Calculated properties

Task: estimate the r2SCAN result for Ti2Zn2Al in I4/mmm, no. 139.
Answer: calculated energy band gap 0.00 eV

Q: What does HSE06 give for K2SrMgSb2 in Pmc2_1, no. 26?
A: The calculated energy band gap is 1.30 eV.

Task: estimate the HSE06 result for BaCd2O3 in Immm, no. 71.
Answer: calculated energy band gap 1.56 eV

Task: estimate the r2SCAN result for TiSnSi in C2/c, no. 15.
Answer: calculated energy band gap 0.00 eV

Q: What does HSE06 give for GaAlSnTe in Cc, no. 9?
A: The calculated energy band gap is 1.20 eV.

Task: estimate the r2SCAN+rVV10 result for GaAl3Sb4 in P-43m.
Answer: calculated energy band gap 0.77 eV

Task: estimate the HSE06 result for Li5ScO4 in P2/m, no. 10.
Answer: calculated energy band gap 5.72 eV

Q: What does HSE06 give for zinc-blende AlAs in F-43m?
A: The calculated energy band gap is 2.08 eV.
In the lab, AlAs (F-43m) shows a band gap of 2.15 eV (zincblende, 300 K, indirect).

Q: What does DD-r2SCANH with spin-orbit coupling give for Ba3ZnNb2O9 in P-3m1?
A: The calculated energy band gap is 5.08 eV.

Q: What does HSE06 give for chalcopyrite lithium indium selenide in I-42d, no. 122?
A: The calculated energy band gap is 2.57 eV.
Experimentally, LiInSe2 (Pna21) has a band gap of 2.8 eV (295 K, optical absorption).

Task: estimate the HSE06 result for SrTm2O4 in Pnma (remark: 4f levels left out).
Answer: calculated energy band gap 5.39 eV

Task: estimate the HSE06+D3 result for GeIBr in R-3m, no. 166.
Answer: calculated energy band gap 2.79 eV

Task: estimate the TASK result for magnesium germanium nitride in I-42d, no. 122.
Answer: calculated energy band gap 4.06 eV
In the lab, MgGeN2 (Pna21) shows a band gap of 4.28 eV (film, optical transmittance).

Task: estimate the DD-r2SCANH result for Rh2O3(II)-type aluminum oxide.
Answer: calculated energy band gap 9.45 eV
Measurements on Al2O3 (sapphire, R-3c) find a band gap of 9.0 eV (300 K).

Task: estimate the DD-RSH-CAM with spin-orbit coupling result for yttrium heptatantalate in P-6c2, no. 188.
Answer: calculated energy band gap 5.71 eV

Task: estimate the PBE0 result for rhombohedral Al4C3 in R-3m.
Answer: calculated energy band gap 2.85 eV
In the lab, Al4C3 (R-3m) shows a band gap of 3.0 eV (approximate value).